Calculated properties

compound  symmetry  case  method  remark  result  experiment
MgZnO2  P3m1  -1% strain applied along the [0001] axis  DFT (PBEsol)  -  atomic volume 11.8 Å^3/atom  -
SnPbZrTiO6  Imm2  +2.4% biaxial strain in the (001) plane  r2SCAN meta-GGA  -  harmonic average of the effective mass of holes over crystal directions 0.672 m₀; strain energy per atom 8.243 meV atom⁻¹; avg. in-plane stress (+ = tension) 4.465 GPa  -
CdS  P6_3mc  -  DFT-LDA  -  atomic volume 24.4 Å^3/atom  CdS (F-43m): volume 24.81 Å³/atom (diffraction)
YScN2  P4/mmm  -  DFT (PBE)  -  min. optical phonon freq. at Γ (imag. as negative) -162.1 cm⁻¹  -
CrMoN2  P3m1  -2% uniaxial strain along [1-100]  PET-OMat-S (machine-learned potential)  -  strain energy per atom 3.559 meV atom⁻¹; σ (uniaxial, tension positive) -8.129 GPa  -
BaSnN2C2S2Cl2  Pm  -  DFT (PBEsol)  -  electron effective mass 0.86 m₀  -
face-centered cubic Co  -  -  DFT (PBE)  -  unit-cell edge length a 3.525 Å; mass density 8.940 g/cm3; mean NN distance 2.492 Å  a = 3.55 Å (fcc, 298 K), density 8.8 g/cm³ (fcc, 298 K)
PbZrO3  P4mm  -  PET-MAD-S 1.6 (machine-learned potential)  -  atomic volume 14.6 Å^3/atom  PbZrO3 (Pbam): volume 14.27 Å³/atom (100 K, diffraction)
Bi2Te3  -  atomically thin sheet, biaxially strained in plane by -1%  DFT (PBE)  -  EA 4.36 eV  -
Rh5B4  P6_3/mmc  at 20 GPa  DFT (PBE)  -  N(E) within ~0.4 eV of EF 0.305 states/eV per atom  -
NaSmS2  R-3m  -  r2SCAN meta-GGA  -  N(E) within ~0.2 eV of EF 0.355 states/eV per atom; avg. Fermi velocity vF 1.111 10⁵ m/s; near-EF spin polarization 100 %; largest atomic spin magnetic moment 4.938 Bohr magnetons  -
TlAlPAs  Pmm2  -  r2SCAN meta-GGA  -  isotropic aggregate VS 2.475 km/s; θD^el 280.8 K  -
Cr2CN  P4/mmm  at 8 GPa  DFT (PBEsol)  -  atomic volume 8.1 Å^3/atom  -
GaN  P63/mmc  at 6 GPa  DFT-LDA  -  theoretical band-gap energy 1.60 eV  GaN (wurtzite, P63mc) at ambient pressure: band gap 3.5 eV
Nb3Mo3PtAl  Pmm2  -  PET-MAD-S 1.6 (machine-learned potential)  -  compression modulus 186 GPa  -
Cd5SSe4  I-4m2  -  WC  -  harmonic average of the effective mass of holes over crystal directions 0.173 m₀  -
Sr2ZrTiO6  I4/m  -  HSEsol  -  theoretical Eg^dir 4.259 eV  -
GeBiSbTe4  -  atomically thin sheet, biaxially strained in plane by +1%  revPBE  doubtful  EA 5.04 eV  -
LiMg14Hf  Amm2  -  DFT (PBE)  doubtful: it includes the strain energy of another functional's geometry  ΔEf 0.05 eV atom⁻¹  -
zinc-blende ZnSe  F-43m  -  PBE0  -  theoretical band-gap energy 3.09 eV  band gap 2.7 eV (zincblende, 298 K)
Ge2Si3C3Sn2  P3m1  -  DFT-LDA  -  N(E) within ~0.2 eV of EF 0.151 states/eV per atom  -
Sn2SSe3  P3m1  -  optB88-vdW  -  N(E) within ~0.2 eV of EF 0.506 states/eV per atom  -
beta-TaNO  P21/c  -3.6% uniaxial strain along [001]  r2SCAN meta-GGA  doubtful  harmonic average of the effective mass of holes over crystal directions 1.266 m₀  -
MoSSe  P-6m2  +6.75% shear strain between [1-100] and [0001]  HSE06 hybrid DFT  -  theoretical Eg^dir 1.210 eV  -